Simulation summary

La2O6PbTi (R-3, #148) by HSE12s => calculated Eg^dir 3.344 eV
B6AsP3Sb2 (P1) by HSE12s => calculated Eg^dir 1.496 eV
Br2Cl4InLiNa2 (P1, #1), uniaxial [100] strain of -1.6% by DFT (PBEsol) => calculated Eg^dir 3.409 eV
AlBO4Zn (I-4, #82) by OFR2 => calculated Eg^dir 4.383 eV
BaS3 (Aea2), +2.4% uniaxial strain along [010], other dimensions held by hybrid DFT (HSE06) => calculated Eg^dir 2.219 eV [experiment: BaS3 (P-421m): optical gap = 2.6 eV (give or take 0.1, at room temperature, from a Tauc plot of transmittance, on a polycrystalline film)]
rutile tin(IV) oxide, -4.5% [110] uniaxial strain, lateral dimensions fixed by LDA (VWN) => calculated Eg^dir 1.360 eV [experiment: unstrained SnO2 (rutile, P42/mnm): band gap = 3.5 eV]
sulfur(VI) oxide (P2_1/c, #14), +2.25% (001) biaxial strain by DD-RSH-CAM => calculated Eg^dir 10.98 eV
CdMgSTe (Pm, #6), shear strain of +5.4% between the [001] and [010] directions by hybrid DFT (HSE06) => calculated Eg^dir 1.866 eV, E(ε) − E(0) 3.278 meV atom⁻¹, shear stress 0.654 GPa
AsCdInS (R3m, #160), uniaxial [0001] strain of -0.75% by B3PW91 => calculated Eg^dir 1.107 eV
InAlN2 (P3m1), -0.8% uniaxial strain along [1-100] by hybrid DFT (HSE06) => calculated Eg^dir 2.057 eV [experiment: Al0.5In0.5N (alloy, wurtzite, P63mc): optical gap = 2.56 eV (film, sputtered on sapphire, degenerate n-type 10^20-10^21 cm-3, Burstein-Moss shifted)]
As6Ga5In3P2 (R3m, #160), P = 3 GPa by AM05 (remark: doubtful: the gap is so narrow that the bands may be crossed or inverted) => calculated Eg^dir 0.057 eV
Al2B3Ga2Sb7 (I-4m2, #119) by hybrid DFT (HSE06) => calculated Eg^dir 0.583 eV
α-lithium iodate, P = 5 GPa by RS-DDH => calculated Eg^dir 5.642 eV
AlBiCdSe (R3m, #160) by DFT (r2SCAN) (remark: doubtful: the gap is so narrow that the bands may be crossed or inverted) => calculated Eg^dir 0.091 eV
Hf2O8SiSn (Immm, #71), using the SnGe2SiO8 cell parameters by hybrid DFT (HSE06) => calculated Eg^dir 4.294 eV
digallium trisulfide (Pbcn, #60) by GW (G0W0 from r2SCAN) => calculated Eg^dir 1.885 eV [experiment: Ga2S3 (monoclinic, Cc): band gap = 3.05 eV (single crystal, 300 K, thermoreflectance)]
CdHgZnSe3 (Imm2) by RS-DDH => calculated Eg^dir 0.963 eV
Bi2F8Hg (C2/m, #12) by GW (G0W0 from HSE06) => calculated Eg^dir 6.446 eV
Cl6HgPb (R-3, #148) by WC => calculated Eg^dir 0.698 eV
Pb2STe (R-3m, #166) by DD-r2SCANH => calculated Eg^dir 0.968 eV
AlKO4Si (I-4, #82) by HLE17 => calculated Eg^dir 6.280 eV
HgSTe4Zn4 (R3m, #160), uniaxial [1-100] strain of +0.5% by r2SCAN50+SOC => calculated Eg^dir 2.673 eV, E(ε) − E(0) 0.139 meV atom⁻¹, uniaxial normal stress (compression negative) 0.324 GPa
Ag2SiS3 (Cc), -3% uniaxial strain along [010], other dimensions held by DFT (r2SCAN) => calculated Eg^dir 1.968 eV
AsB3N2 (I-4m2, #119), -3.6% [001] uniaxial strain, lateral dimensions fixed by hybrid DFT (HSE06) => calculated Eg^dir 1.996 eV
Pb3Te5Zn2 (I-4m2, #119), using the Hg3Zn2Te5 cell parameters by PBE0 (remark: doubtful) => calculated Eg^dir 1.020 eV
GaIn3Se4 (R3m, #160), under biaxial strain of +3% in the (0001) plane, other dimensions fixed by MS-PBEl => calculated Eg^dir 0.292 eV
RbSe2Ta (P-6m2, #187) by hybrid DFT (HSE06) => calculated Eg^dir 1.255 eV, hole effective mass mh* harmonically averaged over directions 0.544 m₀
Ag2CsNaTe2 (P-3m1, #164) by hybrid DFT (HSE06) => calculated Eg^dir 1.351 eV
Br5IInNa2Sb (P1, #1) by DFT (LDA) => calculated Eg^dir 1.745 eV
rhombohedral cadmium metastannate, under biaxial strain of +2.4% in the (10-10) plane, other dimensions fixed by TM => calculated Eg^dir 1.155 eV [experiment: unstrained CdSnO3 (ilmenite, R-3): band gap = 3.07 eV]
HfO6SnSr2 (C2/m, #12), using the Sr2TiSnO6 cell parameters by DD-r2SCANH => calculated Eg^dir 7.966 eV
dehydroxylated pyrophyllite (Al2Si4O11) (P-1), -0.75% uniaxial strain along [010] by r2SCAN+D3(BJ) => calculated Eg^dir 4.969 eV